## trigonal Bi6Se5Te (P3m1), biaxially strained by -0.5% in the (0001) plane
PET-OMAD-S+D3(BJ) (machine-learned potential) results
volume per atom: 28 A^3/atom

## alpha-HO2Sc
GGA-PBE results
volume per atom: 10 A^3/atom

## orthorhombic GeSc4SnTe8 (C222), biaxially strained by +2% in the (001) plane
GGA-PBE results
volume per atom: 31 A^3/atom

## In2O (Pn-3m)
GGA-PBEsol results
volume per atom: 21 A^3/atom

## monoclinic Cd2MgO6Zn3 (Cm)
GGA-PBEsol results
volume per atom: 13 A^3/atom

## Sb (Fm-3m)
SCAN results
volume per atom: 27 A^3/atom
expt.: volume = 24.49 Å³/atom (diffraction)

## tetragonal CdFeMnPb (P4mm), at a pressure of 4.5 GPa
MACE-MPA-0 (machine-learned potential) results
volume per atom: 17 A^3/atom

## anatase HfO2
GGA-PBE results
volume per atom: 14 A^3/atom
expt.: HfO2 (P21/c): volume = 11.53 Å³/atom (diffraction)

## V2PAsS6 (Cm)
PBE+D3(BJ) results
volume per atom: 19 A^3/atom

## trigonal HfN3TiZr (P3m1), biaxially strained by +0.5% in the (0001) plane
GGA-PBEsol results
volume per atom: 11 A^3/atom

## monoclinic Mo3S6Se2W (Pm), +1% [010] uniaxial strain
GFN1-xTB (tight binding) results
remark: doubtful: it relaxed to a cell whose proportions differ from the given one's by over 8%
volume per atom: 18 A^3/atom

## trigonal Se (P3_121)
PBE+D3(BJ) results
volume per atom: 24 A^3/atom
expt.: volume = 27.26 Å³/atom (diffraction)